Simulation summary

Compound & Space group & Case & Method & Remark & Result & experiment \\
\hline
Ca2TiGeO6 & I4/m & - & HSE06 hybrid DFT & - & a-axis lattice constant 5.301 Å; unit cell dimension c 7.644 Å; ρ_calc 4.586 g/cm3; average nearest-neighbor distance ⟨dNN⟩ 1.998 Å & - \\
orthorhombic TaMnIrNi & Pmmm & - & DFT (PBEsol) & - & a-axis lattice constant 3.720 Å; b-axis length 3.732 Å; unit cell dimension c 3.796 Å; ρ_calc 15.34 g/cm3; average nearest-neighbor distance ⟨dNN⟩ 2.635 Å & - \\
rhombohedral MnHgTe2 & R-3m & FM configuration & DFT (PBEsol) & - & a-axis lattice constant 3.810 Å; unit cell dimension c 23.61 Å; ρ_calc 8.574 g/cm3; average nearest-neighbor distance ⟨dNN⟩ 2.820 Å & - \\
trigonal Hf2Ta2S5Se3 & P3m1 & pressure: 1.5 GPa & r2SCAN+D3(BJ) & - & a-axis lattice constant 3.521 Å; unit cell dimension c 23.44 Å; ρ_calc 7.366 g/cm3; average nearest-neighbor distance ⟨dNN⟩ 2.523 Å; shortest S–neighbor distance in the first coordination shell 2.482 Å; longest S bond length in the first coordination shell 2.497 Å & - \\
trigonal KMnBiCl6 & P312 & spin-paired calculation & r2SCAN meta-GGA & - & a-axis lattice constant 6.691 Å; ρ_calc 3.321 g/cm3; average nearest-neighbor distance ⟨dNN⟩ 2.494 Å & - \\
AgSbTe2 & Amm2 & - & DFT (PBEsol) & - & a-axis lattice constant 4.225 Å; b-axis length 5.925 Å; unit cell dimension c 8.497 Å; ρ_calc 7.570 g/cm3; average nearest-neighbor distance ⟨dNN⟩ 2.866 Å; minimum nearest-neighbour distance for Ag 2.816 Å & AgSbTe2 (Fm-3m): density = 7.12 g/cm³ (X-ray density) \\
tetragonal Zr5GaSn2 & I4/mcm & - & r2SCAN meta-GGA & - & a-axis lattice constant 11.19 Å; unit cell dimension c 5.525 Å; ρ_calc 7.325 g/cm3; average nearest-neighbor distance ⟨dNN⟩ 2.870 Å & - \\
hexagonal TaCu5 & P-62m & +2% strain applied along the [0001] axis & r2SCAN meta-GGA & - & a-axis lattice constant 4.470 Å; unit cell dimension c 4.432 Å; ρ_calc 10.80 g/cm3; average nearest-neighbor distance ⟨dNN⟩ 2.571 Å; shortest Ta–neighbor distance in the first coordination shell 2.581 Å; longest Ta bond length in the first coordination shell 2.683 Å & - \\
hexagonal HoFe3Cu2 & P6/mmm & - & DFT (PBEsol) & - & a-axis lattice constant 4.817 Å; unit cell dimension c 4.101 Å; ρ_calc 9.260 g/cm3; average nearest-neighbor distance ⟨dNN⟩ 2.494 Å & - \\
orthorhombic CClF3 & Cmc21 & pressure: 3 GPa & HSE06+D3 & - & a-axis lattice constant 6.696 Å; b-axis length 9.095 Å; unit cell dimension c 4.449 Å; ρ_calc 2.561 g/cm3; average nearest-neighbor distance ⟨dNN⟩ 1.410 Å & - \\
trigonal Cr6SnSi & P-3 & - & r2SCAN meta-GGA & - & a-axis lattice constant 6.528 Å; unit cell dimension c 8.039 Å & - \\
HfZr2S3Te3 & Cm & - & r2SCAN+D3(BJ) & - & a-axis lattice constant 19.71 Å; b-axis length 3.786 Å; unit cell dimension c 6.531 Å; ρ_calc 5.750 g/cm3; average nearest-neighbor distance ⟨dNN⟩ 2.645 Å; conventional unit cell angle β 95.54 ° & - \\
W4MoN5 & P-6m2 & -0.5% biaxial strain in the (11-20) plane & r2SCAN meta-GGA & - & a-axis lattice constant 2.850 Å; unit cell dimension c 14.39 Å; ρ_calc 14.72 g/cm3; average nearest-neighbor distance ⟨dNN⟩ 2.172 Å; shortest N–neighbor distance in the first coordination shell 2.144 Å; longest N bond length in the first coordination shell 2.227 Å & - \\
monoclinic La4AgO7 & C2/m & - & r2SCAN meta-GGA & - & a-axis lattice constant 13.35 Å; b-axis length 4.167 Å; unit cell dimension c 9.377 Å; ρ_calc 6.819 g/cm3; average nearest-neighbor distance ⟨dNN⟩ 2.270 Å; conventional unit cell angle β 133.6 ° & - \\
rhombohedral BaMoF6 & R-3 & - & DFT (PBEsol) & - & a-axis lattice constant 6.364 Å; unit cell dimension c 15.63 Å; ρ_calc 3.154 g/cm3; average nearest-neighbor distance ⟨dNN⟩ 2.032 Å & - \\
trigonal Ge8SiC7 & P3m1 & pressure: 2 GPa & r2SCAN+rVV10 & - & a-axis lattice constant 2.903 Å; unit cell dimension c 28.98 Å; ρ_calc 5.442 g/cm3; average nearest-neighbor distance ⟨dNN⟩ 1.886 Å & - \\
triclinic C18H18Cl2N2O2 & P-1 & biaxially strained by -2% in the (010) plane & r2SCAN+D3(BJ) & - & a-axis lattice constant 4.117 Å; b-axis length 8.855 Å; unit cell dimension c 11.60 Å; ρ_calc 1.523 g/cm3; average nearest-neighbor distance ⟨dNN⟩ 1.138 Å; shortest Cl–neighbor distance in the first coordination shell 1.742 Å & C18H18Cl2N2O2 (P-1): a = 4.488, b = 8.785, c = 11.987 Å (295 K, on the paper's own axes) \\
tetragonal BeO & P42/mnm & - & HSE06 hybrid DFT & - & a-axis lattice constant 4.601 Å; unit cell dimension c 2.679 Å; ρ_calc 2.929 g/cm3; average nearest-neighbor distance ⟨dNN⟩ 1.613 Å; shortest O–neighbor distance in the first coordination shell 1.613 Å; longest O bond length in the first coordination shell 1.667 Å & a = 4.75, c = 2.74 Å (β), density = 2.69 g/cm³ (β, tetragonal, theoretical density, high-temperature phase) \\
Sr5N2Se2 & C2/m & +1.5% biaxial strain in the (001) plane & HSE06 hybrid DFT & - & a-axis lattice constant 14.44 Å; b-axis length 5.109 Å; unit cell dimension c 8.133 Å; ρ_calc 4.264 g/cm3; average nearest-neighbor distance ⟨dNN⟩ 2.696 Å; shortest Se–neighbor distance in the first coordination shell 3.083 Å & - \\
tetragonal Cu3AgIn5 & I-4m2 & - & r2SCAN meta-GGA & - & a-axis lattice constant 4.417 Å; unit cell dimension c 18.64 Å; ρ_calc 7.966 g/cm3; average nearest-neighbor distance ⟨dNN⟩ 2.676 Å & - \\
rhombohedral InGa3P2As2 & R3m & pressure: 8 GPa & r2SCAN meta-GGA & - & a-axis lattice constant 3.881 Å; unit cell dimension c 38.43 Å; ρ_calc 5.323 g/cm3; average nearest-neighbor distance ⟨dNN⟩ 2.360 Å; avg. NN distance at the P site (4 neighbors) 2.359 Å & - \\
trigonal CaMn2Bi2 & P-3m1 & - & DFT (PBEsol) & not the ground state; doubtful & a-axis lattice constant 4.429 Å; unit cell dimension c 7.788 Å; average nearest-neighbor distance ⟨dNN⟩ 2.865 Å & a = 4.629, c = 7.628 Å (trigonal La2O3-type, single crystal, 296 K, single-crystal XRD) \\
C40 VSi2 & P6222 & +2% strain applied along the [0001] axis & r2SCAN meta-GGA & - & a-axis lattice constant 4.519 Å; unit cell dimension c 6.449 Å; ρ_calc 4.678 g/cm3; average nearest-neighbor distance ⟨dNN⟩ 2.507 Å; shortest V–neighbor distance in the first coordination shell 2.523 Å; longest V bond length in the first coordination shell 2.640 Å & unstrained VSi2 (C40, P6222): density = 4.63 g/cm³; unstrained VSi2 (hexagonal, P6222): a = 4.573 Å \\
rhombohedral BiSnPS6 & R3 & - & r2SCAN+D3(BJ) & - & a-axis lattice constant 6.252 Å; unit cell dimension c 17.40 Å; ρ_calc 4.661 g/cm3; average nearest-neighbor distance ⟨dNN⟩ 2.349 Å; shortest S–neighbor distance in the first coordination shell 2.235 Å; longest S bond length in the first coordination shell 2.282 Å & - \\
orthorhombic RuCoNiSi6 & Imm2 & - & r2SCAN meta-GGA & - & a-axis lattice constant 3.777 Å; b-axis length 5.557 Å; unit cell dimension c 11.48 Å; ρ_calc 5.338 g/cm3; average nearest-neighbor distance ⟨dNN⟩ 2.319 Å & - \\
full-Heusler FeCo2Ga & - & pressure: 6 GPa & DFT (PBEsol) & - & a-axis lattice constant 5.611 Å; ρ_calc 9.151 g/cm3; average nearest-neighbor distance ⟨dNN⟩ 2.430 Å; shortest Fe–neighbor distance in the first coordination shell 2.430 Å; longest Fe bond length in the first coordination shell 2.430 Å; volume strain εV -2.550 % & FeCo2Ga (Fm-3m) at ambient pressure: a = 5.751 Å (powder X-ray diffraction) \\
rhombohedral TiSn2S3Se3 & R3 & +1% strain applied along the [11-20] axis & HSE06+D3 & - & a-axis lattice constant 6.371 Å; unit cell dimension c 18.46 Å; ρ_calc 4.717 g/cm3; average nearest-neighbor distance ⟨dNN⟩ 2.517 Å; shortest Se–neighbor distance in the first coordination shell 2.635 Å; longest Se bond length in the first coordination shell 2.679 Å & - \\
pyrochlore Y2V2O7 & - & - & r2SCAN meta-GGA & - & a-axis lattice constant 10.00 Å; ρ_calc 5.202 g/cm3; average nearest-neighbor distance ⟨dNN⟩ 1.993 Å; shortest Y–neighbor distance in the first coordination shell 2.165 Å; longest Y bond length in the first coordination shell 2.165 Å & a = 10.014 Å (X-ray diffraction) \\
cubic CsTaCl6 & F-43m & - & HSE06 hybrid DFT & doubtful & a-axis lattice constant 10.62 Å & - \\
AgP2BiSe6 & - & freestanding sheet & DFT (PBEsol) & - & a-axis lattice constant 6.592 Å; average nearest-neighbor distance ⟨dNN⟩ 2.326 Å; z_max − z_min of the atomic positions 3.518 Å & - \\
monoclinic BaCdTiSe4 & P21/m & biaxially strained by -1% in the (100) plane & r2SCAN meta-GGA & - & a-axis lattice constant 6.454 Å; b-axis length 7.473 Å; unit cell dimension c 8.687 Å; ρ_calc 5.013 g/cm3; average nearest-neighbor distance ⟨dNN⟩ 2.547 Å; shortest Ti–neighbor distance in the first coordination shell 2.385 Å & - \\
triclinic C9H4Cl3IO & P-1 & - & r2SCAN+D3(BJ) & - & a-axis lattice constant 4.197 Å; b-axis length 10.34 Å; unit cell dimension c 13.11 Å; ρ_calc 2.222 g/cm3; average nearest-neighbor distance ⟨dNN⟩ 1.335 Å; shortest Cl–neighbor distance in the first coordination shell 1.720 Å & a = 4.266, b = 10.494, c = 13.381 Å (single crystal, 296 K, single-crystal X-ray diffraction, on the paper's own axes) \\